Calculated properties

Crystal & Space group & Case & experiment & Theory & Remark & Result \\
\hline
Ta2HfSi6 & C222 & - & - & GGA-PBEsol & - & E$_{form}$ -0.60 eV atom⁻¹ \\
orthorhombic MnLi$_{2}$Cl$_{4}$ & Fmmm & +1.5% biaxial strain in the (001) plane & - & GGA-PBE & - & net spin moment 0.00 μB per atom \\
GaIn$_{3}$Se$_{4}$ & - & two-dimensional structure, +1.2% uniaxial strain in its plane, at right angles to a shortest lattice vector & - & GGA-PBE & doubtful & electron affinity χ 4.58 eV \\
MgZnO2 & P4/mmm & +2% uniaxial strain along [100] & MgZnO2 (alloy, P63mc): band gap 4.5 eV (film) & GW (G0W0 from PBE) & - & theoretical direct gap E$_{g}$,dir 4.768 eV \\
hexagonal WV$_{4}$TaC$_{6}$ & P-6 & +1.6% biaxial strain in the (0001) plane & - & r²SCAN & - & average volume per atom 10.1 Å³/atom \\
Cd2TeS & P4/mmm & - & - & r²SCAN & - & theoretical band gap 0.00 eV \\
orthorhombic PdHfSi & Pnma & at 5 GPa & PdHfSi (Pnma) at ambient pressure: volume 16.05 Å³/atom (diffraction) & GGA-PBE & - & average volume per atom 15.9 Å³/atom \\
TaNb2CN2 & Imm2 & - & - & r²SCAN & - & a-axis lattice constant 3.119 Å; b lattice parameter 4.388 Å; lattice parameter c 9.631 Å; calculated density 10.25 g cm⁻³; average distance from each atom to its closest neighbor 2.166 Å; minimum first-shell coordination distance d$_{min}$ of C 2.122 Å \\
rhombohedral InAuSSe & R3m & - & - & PBE+D3(BJ) & - & theoretical band gap 0.00 eV \\
AuCu2Sn & F-43m & - & - & SevenNet-l3i5 (machine-learned potential) & - & average volume per atom 16.5 Å³/atom \\
trigonal Mo$_{2}$VCsO$_{8}$ & P-3m1 & +3% shear strain between [11-20] and [0001] & - & GGA-PBEsol & - & net spin moment 0.17 μB per atom \\
15R-ZnS & - & - & volume 19.85 Å³/atom (15-layer polytype, diffraction) & LDA & - & average volume per atom 18.7 Å³/atom \\